SnWO5 (space group I4mm), at 12 GPa; LDA; theoretical energy gap: 1.90 eV
LiCd (space group Pm3̄m, #221), at 1 gigapascals; PBE; bulk modulus B_0: 35 GPa
CdAgCu₂ (space group P4/mmm, #123); PBE (remark: doubtful: it relaxed to a cell whose proportions differ from the given one's by over 8%); density of states within about 0.2 eV of the Fermi energy: 0.311 states/eV per atom; mean carrier speed at the Fermi energy: 10.28 10⁵ m/s
FeNi (space group R3̄m, #166); r2SCAN; net magnetic moment μ: 1.74 Bohr magnetons per atom [observed: Fe0.5Ni0.5 (alloy, Fm-3m): saturation moment per atom 1.56 μB (single crystal, 300 K, disordered, volume magnetization)]
Al₂SeS, two-dimensional (2D) nanosheet; r2SCAN; theoretical energy gap: 2.34 eV
PbSe2O5 (space group P21/c), -0.5% uniaxial strain along [010]; r2SCAN; hole effective mass (harmonic mean over directions): 1.526 mₑ; strain energy per atom: 0.153 meV per atom; uniaxial normal stress (compression negative): -0.368 GPa
Sn₄C₃Ge (space group P3m1, #156), +1.5% biaxial strain parallel to (112̄0); PW91; volume per atom: 19.8 Å³ per atom
CaPbZr₂O₆ (space group P4mm, #99); SevenNet-l3i5 (machine-learned potential) (remark: without LO-TO splitting); highest Γ-point phonon frequency: 750 cm^-1
PbSi₄C₃Ge₂ (space group R3m, #160), at 6 gigapascals; rev-vdW-DF2; volume per atom: 14.4 Å³ per atom
ceria (CeO2) (space group Fm-3m), -1% biaxial strain in the (111) plane; LDA (remark: doubtful); hole effective mass (harmonic mean over directions): 1.325 mₑ
K₃TaO₈ (space group I4̄2m, #121), +1.6% biaxial strain parallel to (001); r2SCAN; a-axis lattice constant: 6.920 Å; c: 7.696 Å; theoretical density: 3.841 g cm⁻³; ⟨d_NN⟩: 1.852 Å; shortest Ta–X distance (X in the first shell): 2.010 Å; longest Ta–X distance (X = first-shell neighbor): 2.064 Å [observed: unstrained K3TaO8 (I-42m): a = 6.8 Å (powder X-ray diffraction)]
AlBN₂ (space group P3̄m1, #164), at 0.5 gigapascals; PBE0@PBE; theoretical energy gap: 4.15 eV